formula & symmetry & case & expt. & theory & calculated band gap [eV] \\
\hline
tetragonal NbIr & No. 123 & under uniaxial strain of -0.5% in the [100] direction & unstrained NbIr (phase not stated): band gap 0 eV (a metal, no gap) & DFT-HSE06 & 0.00 \\
tetragonal PtLiZn & No. 107 & - & - & HISS & 0.00 \\
cassiterite (SnO2) & - & +2% biaxial strain parallel to (100) & unstrained SnO2 (P42/mnm): band gap 3.6 eV (bulk) & DFT-PBEsol & 0.73 \\
orthorhombic AuSb2 & No. 58 & - & AuSb2 (Pa-3): band gap 0 eV (a metal, no gap) & DFT-r2SCAN & 0.00 \\